Calculated properties

formula; symmetry; system; experiment; functional; remark; result
bromine–strontium neutral-atom pair in isolation; -; lowest state found, referenced to the free atoms; -; scalar-relativistic ωB97M-V; not checked against measurements; "potential energy of interaction with the atoms 0.7 Å apart 663.4 eV; potential energy of interaction with the atoms 0.8 Å apart 412.6 eV; potential energy of interaction with the atoms 0.9 Å apart 270.7 eV; potential energy of interaction with the atoms 1 Å apart 182.5 eV; potential energy of interaction with the atoms 1.1 Å apart 124.2 eV; potential energy of interaction with the atoms 1.2 Å apart 85.63 eV"
the gas-phase dissociative ionization e⁻ + Ru(dmbd) → Ru⁺ + dmbd + 2 e⁻; -; dmbd: 2,3-dimethylbutadiene; -; PBE0-D3(BJ)//ωB97X-D3(BJ); "not checked against measurements; an atom's spin-orbit lowering may be too small"; 0 K thermochemical limit for the reaction 9.66 eV
a-InGaZnO₄ obtained at a quenching rate of 270 K ps⁻¹; -; "O atom (bonded to 1 In, 1 Ga and 1 Zn; 3.32 Å from the defect) at an O vacancy (charge 0; the missing O was bonded to 2 In and 1 Zn; nearest metals Zn at 1.7 Å, In at 1.8 Å, In at 2.3 Å, Ga at 3.2 Å and Ga at 3.2 Å)"; -; DFT (r2SCAN); "not checked against measurements; a learned potential made the glass; with the core hole its sign may differ"; "ΔEB(O 1s, initial state) with respect to the pristine-film O average -0.13 eV; initial-state O 1s core-level shift (CLS) from the same atom's binding energy in the pristine structure -0.16 eV"
BaHg₂Tl₂; P4₂/mnm; -; a = 10.606, c = 5.159 Å (293 K, diffraction); DFT (r2SCAN); -; "unit-cell edge length a 10.865 Å; lattice parameter c 5.164 Å"
bare buckled-dimer Si(100), p(2×2) cell, following bromine adsorption to 5.1 × 10¹⁴ cm⁻²; -; reaction HBr(g) → Br(surface) + 1/2 H2(g), surface unit cell of 1.18 nm²; -; RPBE//r2SCAN+rVV10; r2SCAN+rVV10 missed its lab check on metals; mean reaction energy between zero coverage and this coverage -1.47 eV
tungsten–thallium neutral-atom pair in isolation; -; lowest state found, referenced to the free atoms; -; scalar-relativistic CCSD(T); "not checked against measurements; lacks spin-orbit coupling, which matters here; less sure, as one determinant describes the pair poorly"; "potential energy of interaction with the atoms 1.4 Å apart 62.61 eV; potential energy of interaction with the atoms 1.5 Å apart 41.68 eV; potential energy of interaction with the atoms 2 Å apart 4.577 eV"
adsorbed CCHC(O)CCHC on Mo(110); -; -; -; r2SCAN+rVV10//rev-vdW-DF2; the same calculation in rev-vdW-DF2 missed its lab check; ΔE_form with CH₄, H₂O and H₂ gases as the energy reference 5.93 eV
La-doped, O-deficient tetragonal ZrO₂ (P42/nmc) with La on 6.25% of cation sites and compensating vacancies on 1.56% of O sites; -; εxx = εyy = +1% referred to the polar phase's (111) plane, this phase's own lowest-energy orientation, one SQS realization, Zr₃₀La₂O₆₃; -; DFT (LDA); the same calculation in r2SCAN+rVV10 missed its lab check; "orientationally averaged static dielectric constant, clamped cell 40.3; static ε^S33 in the film frame, fourfold axis at ~55° to the film normal 34.1; smallest principal component of the clamped static dielectric tensor 22.9; second-largest principal static permittivity at constant strain 44.1; maximum principal value of the clamped static dielectric tensor (constant strain) 54.0"
monoclinic HfO2(001) between Ti3AlC(001) electrodes; -; "O atom (bonded to 3 Hf at 2.06 to 2.11 Å; 4.9 Å into the monoclinic HfO2(001) from the electrode's outer plane) in a stack"; -; PBEsol ΔSCF on r2SCAN geometries; "atoms' shifts narrowly missed their lab check; one small model of the interface; the stack's own moments are left out; the shift's zero is unsure by a few tenths of an eV"; "oxygen 1s binding energy minus its average over the monoclinic HfO₂(001) region 3 to 5.5 Å away from the metal -0.03 eV; initial-state contribution to the O 1s core-level shift relative to the mean line position 3 to 5.5 Å from the metal in monoclinic HfO₂(001) -0.07 eV; final-state contribution to the O 1s core-level shift relative to the mean line 3 to 5.5 Å from the metal in monoclinic HfO₂(001) 0.04 eV"
aqueous cleavage of the In-O bond of In(OH)2(H2O)-OSn(OH)3 (a cluster model of an oxide of In, Ga, Zn or Sn, such as IGZO or ITO) by HF with H3O⁺; -; 3 additional explicit water molecules, 1 M preassociated etchant, incoming ligand binds to the metal first; -; ωB97M-V/SMD//B3LYP-D4; "this method missed its lab check; the change with temperature is unreliable; the metal has fewer neighbors than in many solids, so may react far more easily than its film; the metal may hold too few waters; ωB97M-V's barriers on metals are below measured ones; forms with a further bridge, which can be much lower, were left out"; "ΔG‡ at 80 °C (maximum rise in G from the reactants or any prior minimum) 58.0 kJ mol⁻¹; lg(k/s⁻¹) per bond from Eyring theory at 80 °C and c(preassociated etchant) = 1 mol/L 4.3"
gas-phase reaction MoF5(OEt) → MoF5 + OEt; -; -; -; r2SCAN-D4//PBE0-D3(BJ); not checked against measurements; BDE_298 291.1 kJ mol⁻¹
the gas-phase dissociative ionization e⁻ + Mg(NH2)2 → Mg(NH2) + NH2⁺ + 2 e⁻; -; -; -; CCSD(T)//ωB97X-D3(BJ); not checked against measurements; 0 K thermochemical limit for the reaction 14.76 eV
Mo₃Al; Pm3̄n; neutral Mo-site vacancy, Δμ_Mo = 0 relative to the pure element; -; DFT (r2SCAN); not checked against measurements; energy of formation 3.36 eV
β-Si₃N₄(0001) slab terminated by 6.0 NH₂ and 6.0 NH per square nanometer of surface; -; "F atom (in ClF, which has no bond to the surface; bonded to Cl; accepting an H bond from N) of reacted ClF3 (split into ClF2 (with no bond to the surface) and F (on N)), surface concentration Γ = 0.67 nm⁻²"; -; HSE06 ΔSCF on r2SCAN+rVV10 geometries; "its lab check passed, but had no case like this; other products may be lower; less sure, as electrons probably drifted into a level that the hole pulls down"; F 1s core-level binding energy (CLBE, from the surface's pre-adsorption vacuum level, aligned to one measured peak) 688.40 eV
fluorite-type CoSi2; Fm-3m; Ti on Co's site; -; DFT (PBEsol); not checked against measurements; "lowest principal elastic dipole moment (positive sign: defect expands the lattice) 0.5 eV; intermediate principal elastic dipole component (sign convention: positive = expansive) 18.3 eV; largest eigenvalue of the defect force-dipole tensor (positive when the defect expands the lattice) 18.3 eV"
pristine (1̄11) facet of m-ZrO₂; -; "C atom (in C3H9Si; bonded to 3 H and Si; one of 3 alike) of the adsorbed product of the step SiMe3(NMe2) → SiMe3* + NMe2*, surface concentration Γ = 0.75 nm⁻²"; -; PBEsol ΔSCF on r2SCAN+rVV10 geometries; "its lab check passed, but had no case like this; the product may have lower forms"; C 1s core-level binding energy (CLBE, from the surface's pre-adsorption vacuum level, aligned to one measured peak) 289.41 eV
reaction Ta((CH3)3CN)(NH2)* → Ta((CH3)3CN)* + NH2* on N-terminated ε-TaN(10-11); -; -; -; RPBE//rev-vdW-DF2; this method puts whole depositions too far uphill; reaction energy at infinite separation of the adsorbed species 0.42 eV
N2O adsorbed on fluorinated monoclinic HfO2(001), with 7.6 bridging F per nm²; -; coverage 0.95 per nm², intact; -; RPBE-D3//r2SCAN+rVV10; "not checked against measurements; one of several forms of this termination; the surface is metastable, as it has a lower form"; adsorption energy (negative if bound) -0.30 eV
rutile GeO₂; P4₂/mnm; interstitial C atom; -; hybrid DFT (HSE06); "a further charge may be stable; a lower state may be missing; this method missed its lab check"; "maximum stable charge state, q_max 4 e; lowest thermodynamically stable charge state 0.00 e"
gas-phase reaction TiCp2Cl2 + SiH4 → TiCp2HCl + SiH3Cl; -; -; -; PBE0-D3(BJ); not checked against measurements; "ΔH(298 K) of reaction 29.5 kJ mol⁻¹; reaction entropy change at 298 K, 1 bar 25 J/(mol K)"
amorphous Al₂O₃ with 7.2×10¹⁴ OH/cm²; -; "reaction ethanedithiol → C2H5S2* + H* (by S-H scission; ethanedithiol = 1,2-ethanedithiol), 1.11 nm² surface unit cell"; -; ωB97M-V//r2SCAN+rVV10; "not checked against measurements; one patch of a glass that a learned potential made; the slab has a lower form"; ΔEr for forming the adsorbed products from the non-interacting reactants -0.80 eV
antipolar Pbca phase of ZrO₂ with Ba substituted on 3.12% of the cation sites and 1.56% of the O sites vacant for charge compensation; -; εxx = εyy = +3% referred to the polar phase's (001) plane, this phase's own lowest-energy orientation, one SQS realization, Zr₃₁BaO₆₃; -; r2SCAN+rVV10; not checked against measurements; total energy relative to the ferroelectric orthorhombic (Pca2_1) film -33.4 meV per formula unit
antiphase boundary on (1 1 0) with displacement vector 1/2[1 -1 0] in L12 Al3Sc; -; -; -; DFT (r2SCAN); not checked against measurements; E_APB 0.633 J/m2
N-site O impurity paired with one Al vacancy at the (101̄0) wall between 180° domains in wurtzite AlN; -; IDB* zigzag inversion boundary, net charge -2 on the defect, crystal coordinates (0.333, 0.667, 0) and (-0.333, 0.333, 0) in the non-polar parent cell, defect density on the wall 1 per 93 Å², wall moving as a whole flat front; -; HSE06 on r2SCAN+rVV10 geometries; "not checked against measurements; uncorrected for its images' field, which can attract the wall"; "highest overall energy barrier for domain-wall motion past the defect in the easier direction 3.721 eV; overall energy barrier for the domain wall to pass the defect, harder direction 3.932 eV"
clean TiSi₂(001) with the C54 structure; -; tricarbonyl(1,3-cyclohexadiene)ruthenium adsorbed, 1.57 nm² surface unit cell; -; transition-state theory on optB88-vdW//r2SCAN+rVV10; "not checked against measurements; includes a rearrangement of the surface; the adsorbed molecule has a nearly broken bond; the slab has a lower form"; "Arrhenius Ea for molecular desorption at 250 °C 2.92 eV; log10 of the molecular desorption rate constant in s⁻¹ at 150 °C -13.2; log10 of the molecular desorption rate constant in s⁻¹ at 250 °C -6.5; log10 of the molecular desorption rate constant in s⁻¹ at 350 °C -2.0; log10 of the molecular desorption rate constant in s⁻¹ at 450 °C 1.2"
wet-etch step in which aqueous OH⁻ breaks the Si-O bond of the SiO₂ cluster model Si(OSiH₃)₂F-OSiH₃; -; with 3 extra explicit water molecules and 1 M etchant, via an associative route; -; DLPNO-CCSD(T)/CBS//B3LYP-D4 plus ωB97M-V/SMD solvation; this method missed its lab check; "ΔG‡ at 25 °C (maximum rise in G from the reactants or any prior minimum) 53.1 kJ mol⁻¹; log10 of the Eyring rate constant per bond (s⁻¹) at 25 °C and 1 M etchant 3.5"
clean GaN (101̄0); -; "reaction Zn(C2H5)2(g) → ZnC2H5* + C2H5* (dissociative adsorption; ZnC2H5 goes to the N atom and C2H5 to the Ga atom) at two bonded surface atoms (bare Ga and bare N), surface cell area 1.32 nm²"; -; r2SCAN+rVV10; "this method missed its lab check on barriers; no saddle was found"; Ea from the start of the path 0.00 eV
wet-etch step in which aqueous OH⁻ breaks the Ge-Sn bond of the GeSn cluster model Ge(OH)₃-SnH₃; -; with 3 extra explicit water molecules and 1 M etchant, via an associative route; -; ωB97M-V/C-PCM//B3LYP-D4; "this method missed its lab check; the change with temperature is unreliable"; log10 of the Eyring rate constant per bond (s⁻¹) at 80 °C and 1 M etchant 2.8
SiCl₃F* ⟶ SiCl₃* + F* at the Si-terminated (011) facet of RhSi (MnP structure type, lattice constants b < a < c); -; -; -; RPBE//rev-vdW-DF2; not checked against measurements; reaction energy at infinite separation of the adsorbed species -0.74 eV
Ta₂AlC; P6₃/mmc; Ru diffusion by exchange with a vacancy, substitutional on the Al site, paired with V_Al; -; optB86b-vdW on r2SCAN geometries; "not checked against measurements; the host rearranges differently round the pair and the lone vacancy"; Eb(solute–vacancy), with Eb > 0 for attraction -0.01 eV
the intermediate in the aqueous cleavage of the Si-N bond of Si(OH)3-N(SiH3)2 (a cluster model of silicon nitride) by NH2O⁻; -; "3 further explicit waters, etchant at 1 mol/L, associative path; at this point: adduct"; -; B3LYP-D4/C-PCM; -; length of the Si–N bond to the leaving group 1.760 Å
zinc-blende GeSi; -; interstitial Ar atom, μi = μi(pure element) for every species; -; hybrid DFT (HSE06); "a lower state may be missing; not checked against measurements"; "ΔHf (EF = E_VBM + Eg/2) 5.86 eV; lowest-formation-energy charge state at midgap 0.00 e; charge-state 0 formation energy (EF at the VB maximum) 5.86 eV"